fcc NbH2 by r2SCAN => average volume per atom 7.8 Å³/atom; vs experiment: volume = 7.92 Å³/atom (diffraction)
InAl2N3 (I-4m2), under biaxial strain of -4.5% in the (001) plane by LDA => calculated bandgap 1.77 eV
Cs4Cl3F (Pm-3m) by PBEsol => mass per unit volume 3.553 g/cm3, average nearest-neighbor distance 3.373 Å, unit-cell parameter a 6.747 Å, mean separation ⟨d⟩ between fluorine and its 6 closest neighbors 3.373 Å, mean separation ⟨d⟩ between chlorine and its 6 closest neighbors 3.373 Å
B1 MgS, under biaxial strain of -1% in the (001) plane by PBEsol (remark: without LO-TO splitting) => maximum zone-center phonon frequency (no LO-TO splitting) 267 1/cm; vs experiment: unstrained MgS (Fm-3m): highest zone-centre phonon = 240 cm⁻¹ (infrared spectroscopy)
rocksalt RbI (Fm-3m) by PBE => bulk modulus 9 GPa; vs experiment: bulk modulus = 10.6 GPa (rocksalt, 293 K)
CuAu-ordered Ga0.5Al0.5N, under biaxial strain of +1.6% in the (001) plane by PBE => average electron effective mass 0.25 m₀
rocksalt SrS (Fm-3m), 4 GPa by HSE06@PBE => calculated smallest direct gap 3.844 eV; vs experiment: SrS (NaCl structure, Fm-3m) at ambient pressure: smallest direct gap = 4.83 eV (2 K, at X)
MgAgSn (F-43m) by PET-OMAD-S (machine-learned potential) => VRH shear modulus G 18.46 GPa, Hill-averaged Young's modulus 50.22 GPa, single-crystal elastic constant C11 76.82 GPa, single-crystal elastic constant C12 51.67 GPa, single-crystal elastic constant C44 23.87 GPa, ν_H 0.361
Ca2Si (Fm-3m) by PBEsol => ν_H 0.232, longitudinal wave speed c_L in a polycrystal 6.020 km s⁻¹, polycrystalline transverse sound velocity 3.555 km s⁻¹, Debye temperature (elastic) 378.2 K
fluorite-type AuIn2, under biaxial strain of +1% in the (111) plane by r2SCAN (remark: doubtful) => E(ε) − E(0) 0.821 meV per atom
D022 TiAl3, under biaxial strain of +0.75% in the (001) plane by PBEsol => density of states within about 0.2 eV of the Fermi energy 0.451 states/eV per atom, mean magnitude of the group velocity on the Fermi surface 4.478 10⁵ m/s, ħω_p (directional average) 4.192 eV, in-plane Drude plasma frequency 4.300 eV, unscreened plasma frequency along c 3.969 eV, orientationally averaged ρλ figure of merit 14.34 10⁻¹⁶ Ω m²
fcc Ca (Fm-3m), 6 GPa by r2SCAN+D3(BJ) => calculated bandgap 0.00 eV; vs experiment: Ca (fcc, Fm-3m) at ambient pressure: band gap = 0 eV (a metal, no gap)